Simulation summary

| Formula | Symmetry | Case | observed | Theory | Volume per atom [Å^3/atom] |
|---|---|---|---|---|---|
| KSrMg4 | F-43m | - | - | MACE-MPA-0 (machine-learned potential) | 32.4 |
| AgNCO | P2_1/m | +2% biaxial strain in the (001) plane | unstrained AgNCO (P21/m): volume 14.89 Å³/atom (diffraction) | PET-MAD-S 1.6+D3(BJ) (machine-learned potential) | 14.4 |
| CuBiW2O8 | P1 | - | volume 13.12 Å³/atom (diffraction) | r²SCAN | 13.3 |
| LaYSc2Sb2 | Imma | - | - | BEEF-vdW | 27.3 |
| LuSbI6 | C2 | - | - | rVV10 | 41.5 |
| Ta3WO6 | R3 | - | - | r²SCAN | 11.3 |
| Na2MgCdAs2 | P-4m2 | - | - | PET-OMAD-S (machine-learned potential) | 22.9 |
| InGa2N2As | P3m1 | at 5 GPa | - | r2SCAN+D4 | 15.5 |
| rocksalt MgTe | - | - | MgTe (P63mc): volume 33.00 Å³/atom (diffraction) | PET-MAD-S 1.6 (machine-learned potential) | 26.4 |
| Cs4Ca2Te3S | Cm | - | - | LDA | 43.4 |
| TiCoPtGa | I-4m2 | at 4 GPa | - | rMS-RPBEl | 13.3 |
| Cs2RbTlF4 | P2/m | - | - | PBEsol+D3(BJ) | 23.0 |
| LaHCl2 | R3m | - | - | rVV10 | 22.8 |
| ordered Si0.5Sn0.5 | Pmma | at 8 GPa | - | LDA | 23.6 |
| ordered In0.4Al0.6As | I-4m2 | - | - | rVV10 | 26.3 |
| tetragonal scheelite BiVO4 | I41/a | - | BiVO4 (Pbcn): volume 13.51 Å³/atom (diffraction) | optB88-vdW | 13.3 |
| YGe2NbO8 | I-4 | - | - | CAM-B3LYP | 10.6 |
| Cs2NiF5 | P4/mmm | -3.6% uniaxial strain along [001] | - | HSE06 | 21.2 |
| Sr2AgCuSe4 | C2/m | - | - | GGA-PBEsol | 26.2 |
| ordered Cd0.4Zn0.6 | P-3m1 | - | - | HSE06 | 20.0 |
| PbHg4Se5 | I-4m2 | - | - | GGA-PBEsol | 30.7 |
| Ge5HfN8 | R-3m | - | - | PET-MAD-S 1.6 (machine-learned potential) | 10.5 |
| ZrCrGe | I4/mmm | - | - | GGA-PBEsol | 15.9 |
| MgZnO2 | P3m1 | +4.5% uniaxial strain along [0001] | - | rigid-ion Morse (force field) | 12.0 |
| Ta5TiCN5 | P3m1 | - | - | BEEF-vdW | 10.9 |
| La2InGe | Amm2 | - | - | SevenNet-0 (machine-learned potential) | 30.0 |
| YRu2Zn2C | P4/mmm | - | - | GGA-PBEsol | 14.7 |
| Sc2Cu2S2TeSe | Cm | - | - | r2SCAN+SOC | 20.8 |
| ScTaO4 | C2/c | - | - | SevenNet-0 (machine-learned potential) | 11.4 |
| Zr3N | R-3c | - | - | rSCAN | 18.2 |
| LaAgSi | I4_1md | +2.4% biaxial strain in the (001) plane | - | HSE06 | 24.5 |
| V3Ag2 | I4/mmm | - | - | r²SCAN | 14.9 |